formula; space group; functional; remark; result; observed
Mg3Cu3Sb4; P-43m, No. 215; PET-OMAD-S (machine-learned potential); -; "shear modulus (Hill average) 7.22 GPa; Young's modulus (Hill average) 20.77 GPa; elastic constant C11 64.90 GPa; elastic constant C12 51.87 GPa; elastic constant C44 7.73 GPa"; -
RuIrCo2; P4/mmm, No. 123; PET-OMat-S (machine-learned potential); -; "shear modulus (Hill average) 142.1 GPa; Young's modulus (Hill average) 351.8 GPa; elastic constant C11 347.1 GPa; elastic constant C12 135.6 GPa; elastic constant C13 174.0 GPa; elastic constant C33 357.1 GPa"; -
Cd2HgS3; P3m1, No. 156; PET-OMat-S+D3(BJ) (machine-learned potential); -; "shear modulus (Hill average) 16.23 GPa; Young's modulus (Hill average) 44.52 GPa; elastic constant C11 85.55 GPa; elastic constant C12 46.39 GPa; elastic constant C13 41.40 GPa; elastic constant C33 90.27 GPa"; -
Ga3PAs2; P3m1; PET-OMAD-S (machine-learned potential); -; "shear modulus (Hill average) 38.57 GPa; Young's modulus (Hill average) 97.40 GPa; elastic constant C11 128.4 GPa; elastic constant C12 43.33 GPa; elastic constant C13 34.05 GPa; elastic constant C33 136.2 GPa"; -
HfZrGe2O8; I-4, No. 82; MACE-MPA-0+D3(BJ) (machine-learned potential); -; "shear modulus (Hill average) 94.46 GPa; Young's modulus (Hill average) 247.8 GPa; elastic constant C11 400.2 GPa; elastic constant C12 152.7 GPa; elastic constant C13 141.4 GPa; elastic constant C33 318.5 GPa"; -
rock-salt ScAs; Fm-3m, No. 225; PET-OMAD-S (machine-learned potential); -; "shear modulus (Hill average) 51.30 GPa; Young's modulus (Hill average) 129.1 GPa; elastic constant C11 205.3 GPa; elastic constant C12 30.86 GPa; elastic constant C44 35.41 GPa; Poisson's ratio (Hill average) 0.258"; -
Co2Ni5; Immm; PET-OMat-S (machine-learned potential); -; "shear modulus (Hill average) 96.26 GPa; Young's modulus (Hill average) 247.3 GPa; Poisson's ratio (Hill average) 0.284; longitudinal speed of sound in a polycrystal 5.939 km/s; transverse speed of sound in a polycrystal 3.260 km/s; elastic Debye temperature 489.9 K"; -
HgZnSeTe; R3m; MACE-MPA-0 (machine-learned potential); -; "shear modulus (Hill average) 16.49 GPa; Young's modulus (Hill average) 43.64 GPa; elastic constant C11 67.78 GPa; elastic constant C12 29.70 GPa; elastic constant C13 25.43 GPa; elastic constant C33 73.62 GPa"; -
SnSSe; P3m1, No. 156; PBE+D3(BJ); -; "shear modulus (Hill average) 21.68 GPa; Young's modulus (Hill average) 53.69 GPa; elastic constant C11 113.2 GPa; elastic constant C12 31.01 GPa; elastic constant C13 13.69 GPa"; -
FeSe; Fm-3m, No. 225; PET-OMat-S (machine-learned potential); not the ground state; "shear modulus (Hill average) 9.00 GPa; Young's modulus (Hill average) 26.29 GPa; energy relative to the P63/mmc structure 137.0 meV/atom; Poisson's ratio (Hill average) 0.460; longitudinal speed of sound in a polycrystal 4.343 km/s; transverse speed of sound in a polycrystal 1.179 km/s"; -
ordered MgSe0.4Te0.6; C2/m, No. 12; PET-OMAD-S (machine-learned potential); -; "shear modulus (Hill average) 34.22 GPa; Young's modulus (Hill average) 84.77 GPa; Poisson's ratio (Hill average) 0.239; longitudinal speed of sound in a polycrystal 4.618 km/s; transverse speed of sound in a polycrystal 2.706 km/s; elastic Debye temperature 311.7 K"; -
wurtzite InN; P63mc; PBE; doubtful; "shear modulus (Hill average) 51.13 GPa; Young's modulus (Hill average) 134.4 GPa; elastic constant C11 195.4 GPa; elastic constant C12 93.39 GPa; elastic constant C13 75.57 GPa; elastic constant C33 204.8 GPa"; "C12 = 104 GPa (298 K); InN (P63mc): C11 = 225 GPa (film, grazing-incidence inelastic x-ray scattering), C13 = 108 GPa (film, grazing-incidence inelastic x-ray scattering), C33 = 265 GPa (film, grazing-incidence inelastic x-ray scattering)"